We ran hybrid DFT (HSE06) on Bi$_\text{Sn}$ in Ca$_{3}$PtGa$_{3}$Sn$_{2}$ (#157) (substitution level 1/6) and found that its substitution energy is -0.4 eV.

We ran DFT (r2SCAN) on MgAu$_{2}$Ga (#194) and found that its lattice constant a is 4.379 Å, its lattice constant c is 8.698 Å, its density is 11.22 g/cm³, its mean distance to the nearest neighbour is 2.707 Å and its shortest distance between two atoms is 2.647 Å. Measurements on MgAu2Ga (P63/mmc) find a = 4.402, c = 8.54 Å (297 K, X-ray diffraction).

When FeSi (#221) is calculated with vdW-DF2, the density of states within about 0.4 eV of the Fermi level is 0.459 states/eV per atom.

When In$_{2}$Al$_{2}$Ga$_{2}$Te$_{5}$Se (#8) is calculated with HSE06+D3, the calculated band gap is 1.8 eV.

We ran hybrid DFT (HSE06) on a (100)-oriented surface of TaPd$_{8}$ (#139) (8.2-Å-thick slab) and found that its work function is 4.7 eV.

We ran hybrid DFT (HSE06) on a (110)-oriented surface of Zr$_{3}$Fe$_{2}$Cu (#123) (8.8-Å-thick slab) and found that its calculated band gap is 0.0 eV.

We ran HSE06+D3 on a freestanding sheet of ZrTeS$_{4}$ (#12) (3L) and found that its mean distance to the nearest neighbour is 2.577 Å, its height between the outermost atoms is 14.99 Å and its mean spacing of the layers is 6.031 Å.

When a (100)-oriented surface of ZrMnPt$_{2}$ (#139) (6.0-Å-thick slab) is calculated with DFT (r2SCAN), the work function is 4.1 eV.

When the (110) surface of B2CS (I-42d) (8.8 Å film) is calculated with r2SCAN+rVV10, the electron affinity is 4.2 eV.

We ran DFT (r2SCAN) on Pb$_\text{Mo}$ in Zn$_{2}$Mo$_{3}$O$_{8}$ (#186) (substitution level 1/6) (remark: doubtful: the cells may differ in a second way, such as a distortion that only some of them made, so their differences needn't come from the stated change) and found that its substitution energy is 5.2 eV.

When PdAu$_{6}$Al (#69) is calculated with MS-PBEl, the density of states within about 0.4 eV of the Fermi level is 0.326 states/eV per atom.

We ran BEEF-vdW on Th$_{2}$Pd$_{2}$In (#127) (remark: doubtful: it includes the strain energy of another functional's geometry) and found that its formation energy is -0.8 eV per atom.

When the (100) surface of Nb2Ti3C5 (C2/m) (8.9 Å film) is calculated with DFT-PBEsol, the density of states within about 0.2 eV of the Fermi level is 0.351 states/eV per atom.

We ran DFT (r2SCAN) on Ta$_\text{Nb}$ (site 1 of 2) in Nb$_{4}$W$_{5}$Mo (#123) (doped with 6.25% tantalum) and found that its lattice constant a is 3.211 Å, its lattice constant c is 16.10 Å, its mean distance from the doped site to its 8 nearest neighbours is 2.794 Å and its change in volume per atom is 0.079 %.

When a (11-20)-oriented surface of SrNiF$_{6}$ (#166) (3.6-Å-thick slab) is calculated with r2SCAN+rVV10, the electron affinity is 6.9 eV.

When CaLaS2 (P4/mmm) is calculated with HISS+SOC, the density of states within about 0.2 eV of the Fermi level is 0.249 states/eV per atom and the mean Fermi velocity is 9.238 10⁵ m/s.

When a neutral Na vacancy in NaHSe (Ama2) (24-atom cell) is calculated with DSH, the net spin moment of the cell is 1 μB.

We ran DFT-PBEsol on Pt$_{7}$SnSb$_{2}$ (#139) (remark: without LO-TO splitting) and found that its highest zone-center phonon frequency is 214 cm⁻¹.

When YCuS$_{2}$ (#62) is calculated with hybrid DFT (HSE06), the calculated smallest direct gap is 2.850 eV.

When Co$_\text{Ni}$ in Rb$_{2}$NiBr$_{4}$Cl$_{2}$ (#139) (substitution level 1/4) is calculated with DFT-PBEsol, the substitution energy is 0.0 eV.

When a (100)-oriented surface of TiMoCu (#129) (4.7-Å-thick slab) is calculated with DFT (LDA) (remark: doubtful: it includes the strain energy of another functional's geometry), the surface energy is 2.9 J/m².

When V$_\text{La}^{0}$ in LaAuCu$_{4}$ (#216) (24-site supercell) is calculated with mBEEF, the density of states within about 0.4 eV of the Fermi level is 0.452 states/eV per atom.

When the (001) surface of Hf2TiNi2 (Immm) (4.2 Å film) is calculated with DFT (r2SCAN), the density of states within about 0.2 eV of the Fermi level is 1.177 states/eV per atom.

When V$_\text{Sn}^{0}$ in SnSi$_{3}$ (#8) (40-site supercell) is calculated with DFT (r2SCAN), the mean outward shift of the defect site's first shell of neighbours is -0.476 Å and the largest shift of a host atom is 0.668 Å.

When As$_\text{O}$ (site 4 of 5) in Bi$_{2}$Se$_{3}$O$_{10}$ (#15) (substitution level 1/20) is calculated with DFT-PBEsol, the substitution energy is 3.9 eV.

We ran DFT-PBEsol on SrLaAgTe$_{3}$ (#11) and found that its mean electron effective mass is 0.38 electron masses.

When a (100)-oriented surface of MgPb$_{2}$SSe$_{2}$ (#44) (4.1-Å-thick slab) is calculated with DFT-PBEsol, the electron affinity is 3.0 eV.

We ran DFT (r2SCAN) on Pt substituting for Mn in AgCu2MnSe4 (I-42m) (1 in 4) and found that its density of states within about 0.4 eV of the Fermi level is 0.613 states/eV per atom, its spin polarisation near the Fermi level is 25.61 %, its net spin moment of the cell is 7.913 μB and its largest spin moment on one atom is 3.911 μB.

We ran DFT-PBEsol on Zn$_\text{Al}$ (next to 5 Al, 4 Ni and 4 Pt) in RhPtNiAl$_{3}$ (#99) (substitution level 1/12) and found that its lattice constant a is 2.914 Å, its lattice constant c is 9.223 Å, its mean distance from the doped site to its 13 nearest neighbours is 2.711 Å and its change in volume per atom is -0.182 %.

We ran hybrid DFT (HSE06) on Ta5VCr2 (I4/mmm) and found that its density of states within about 0.4 eV of the Fermi level is 0.917 states/eV per atom, its shear modulus (Hill average) is 29.51 GPa, its Young's modulus (Hill average) is 84.60 GPa, its highest zone-centre vibration of the computed cell is 279.9 cm⁻¹, its energy of mixing from V3Cr and Ta3Cr in the P4/mmm structure is 30.32 meV/atom and its Poisson's ratio (Hill average) is 0.433.

We ran PET-MAD-S 1.6 (machine-learned potential) on the (100) surface of WZnAl2 (I-4m2) (5.5 Å film) and found that its surface energy is 2.4 J/m².

We ran PET-OMat-S (machine-learned potential) on V$_\text{Cl}^{0}$ (4-fold site) in Cs$_{2}$AgCl$_{7}$ (#12) (30-atom supercell, referenced to the pure elements) and found that its formation energy is 0.7 eV.